{"formula": "CsKLi2Te2", "sg": "P-3m1", "xc": "PBEsol+D3(BJ)", "volume [Å³ per atom]": 29.9}
{"formula": "trigonal V2TiSiC4", "sg": "No. 156", "case": "ε_[0001] = +2.25%, uniaxial", "xc": "MACE-MPA-0 (machine-learned potential)", "wavenumber of the lowest-lying optical phonon at the Brillouin zone centre (negative if imaginary) [1/cm]": 90.98}
{"formula": "Y2Ru3Ni", "sg": "R-3m", "xc": "DFT-PBEsol", "electrical resistivity at 300 K [μΩ·cm]": 34.8}
{"formula": "tetragonal BaCaAlAu2", "sg": "No. 119", "xc": "DFT-HSE06", "theoretical energy gap [eV]": 0.00}
{"formula": "orthorhombic ScGe2", "sg": "No. 63", "case": "(001) plane strained biaxially by +2%", "xc": "DFT-PBEsol", "density of states within about 0.2 eV of the Fermi energy [states/eV per atom]": 0.417, "E(ε) − E(0) [meV/atom]": 7.086, "average in-plane normal stress (+ tensile, − compressive) [GPa]": 2.982}
{"formula": "tetragonal Mn2GaGe", "sg": "No. 107", "xc": "DFT-r2SCAN", "wavenumber of the lowest-lying optical phonon at the Brillouin zone centre (negative if imaginary) [1/cm]": 91.91}
{"formula": "tetragonal BeHgGeSe4", "sg": "No. 82", "xc": "DFT-PBEsol", "volume [Å³ per atom]": 23.5}
{"formula": "orthorhombic CdPbGeO4", "sg": "No. 26", "case": "(100) plane strained biaxially by +1.6%", "xc": "DFT (LDA)", "density of states within about 0.4 eV of the Fermi energy [states/eV per atom]": 0.136}
{"formula": "orthorhombic K2ZnS2", "sg": "No. 72", "xc": "PET-OMAD-S (machine-learned potential)", "volume [Å³ per atom]": 25.5}
{"formula": "layered LiMoO2", "sg": "R-3m", "xc": "revTPSS", "volume [Å³ per atom]": 9.0}
{"formula": "cubic MnPd2In", "sg": "No. 225", "xc": "LDA (VWN)", "magnetization M [μ_B/atom]": 1.04}
{"formula": "tetragonal CsCl2", "sg": "No. 139", "case": "ε_[100] = -1.5%, uniaxial", "xc": "MACE-MPA-0 (machine-learned potential)", "volume [Å³ per atom]": 42.1}
{"formula": "tetragonal SrMg2Y", "sg": "No. 123", "xc": "DFT-PBEsol", "density of states within about 0.2 eV of the Fermi energy [states/eV per atom]": 1.065, "avg. Fermi velocity v_F [10⁵ m/s]": 2.628, "shear modulus (VRH average) [GPa]": 16.20, "Young's modulus (Voigt–Reuss–Hill average) [GPa]": 41.11, "C11 [GPa]": 38.46, "C12 [GPa]": 26.79}
{"formula": "monoclinic MgPb3Sn2S6", "sg": "No. 12", "case": "at p = 4 GPa", "xc": "DFT-r2SCAN", "volume [Å³ per atom]": 23.1}
{"formula": "Al3PAs2", "sg": "P3m1", "case": "on the lattice of Al3PSb2", "xc": "DFT-r2SCAN", "remark": "without LO-TO splitting", "highest phonon wavenumber at q = 0 (without LO–TO splitting) [1/cm]": 378}
{"formula": "VIr3", "sg": "Pm-3m", "xc": "rVV10", "theoretical energy gap [eV]": 0.00}
{"formula": "rhombohedral Pb2CdSnSe4", "sg": "No. 160", "case": "ε_[0001] = -1.6%, uniaxial", "xc": "DFT-PBEsol", "E(ε) − E(0) [meV/atom]": 0.992, "uniaxial stress σ (positive in tension) [GPa]": -0.743}
{"formula": "orthorhombic BaSrAu2P2", "sg": "No. 44", "xc": "DFT-HSE06", "remark": "doubtful: it includes the strain energy of another functional's geometry", "enthalpy of formation [eV/atom]": -0.96}
{"formula": "TaTi2C2N", "sg": "P3m1", "xc": "DFT (LDA)", "density of states within about 0.2 eV of the Fermi energy [states/eV per atom]": 0.343}
{"formula": "trigonal Ca2CdP2", "sg": "No. 156", "xc": "SCAN", "theoretical direct band gap [eV]": 1.183, "observed": "Ca2CdP2 (Cmc21): optical gap = 1.98 eV (at an unstated temperature, by optical measurements)"}
{"formula": "cubic V3Hg", "sg": "No. 223", "xc": "SevenNet-0 (machine-learned potential)", "wavenumber of the lowest-lying optical phonon at the Brillouin zone centre (negative if imaginary) [1/cm]": 54.11}
{"formula": "rhombohedral Zn3Ga2Se6", "sg": "No. 146", "xc": "DD-r²SCANH", "theoretical energy gap [eV]": 2.62}
{"formula": "trigonal Sb2AlAs3", "sg": "No. 164", "xc": "PET-MAD-S 1.6 (machine-learned potential)", "compression modulus [GPa]": 70}
{"formula": "SrAl2Si2O8", "sg": "P-3", "case": "on the lattice of BaAl2Si2O8", "xc": "r²SCAN0", "theoretical direct band gap [eV]": 7.628}